optB88-vdW gives the (11-20) surface of CoAg (P-6m2) (5.3 Å film) a magnetization M of 0.83 μ_B/atom.

PBE+D3(BJ) predicts that GeCrTe₃ (R3̄) has a magnetization M of 0.60 μ_B/atom. In experiments on GeCrTe3 (R-3), the saturation moment per atom is 0.6 μB (layered van der Waals honeycomb, single crystal, 2 K, isothermal magnetization).

GGA-PBEsol predicts that the (112̄0) surface plane of RuCo intermetallic (R3̄m) (6.5 Å slab) (remark: not the ground state; doubtful) has a magnetization M of 0.72 μ_B/atom.

LDA predicts that half-Heusler MnNiSb (F4̄3m) has a magnetization M of 1.33 μ_B/atom. Measurements on it find a saturation moment per atom of 1.31 μB (cubic, low temperature).

LDA gives Zr₂VZn₃ intermetallic (R3̄m) a magnetization M of 0.00 μ_B/atom.

revPBE gives a nanosheet of SnVS₃Se (P2₁/m) (N = 2 layers) a magnetization M of 0.15 μ_B/atom.

GGA-PBEsol predicts that a slab cut parallel to the (001) plane of CoPt intermetallic (roughly 9 Å in thickness, a {311} face of the cubic parent, outermost platinum substituted with iridium) has a magnetization M of 1.16 μ_B/atom.

GGA-PBE gives the (110) surface of L10 FePd (P4/mmm) (9.4 Å film) a magnetization M of 1.69 μ_B/atom.

r²SCAN predicts that the (101̄1) surface plane of PdNi₄ intermetallic (R3̄m) (8.9 Å slab) has a magnetization M of 0.71 μ_B/atom.

revPBE gives MnCoPtNi intermetallic (Imma) a magnetization M of 1.27 μ_B/atom.

GGA-PBEsol gives the (0 0 1) surface plane of MnNbSi₂ (manganese niobium silicide) (P2₁) (9.5 Å slab) a magnetization M of 0.26 μ_B/atom.

GGA-PBEsol predicts that L12 PdFe₃ has a magnetization M of 2.09 μ_B/atom.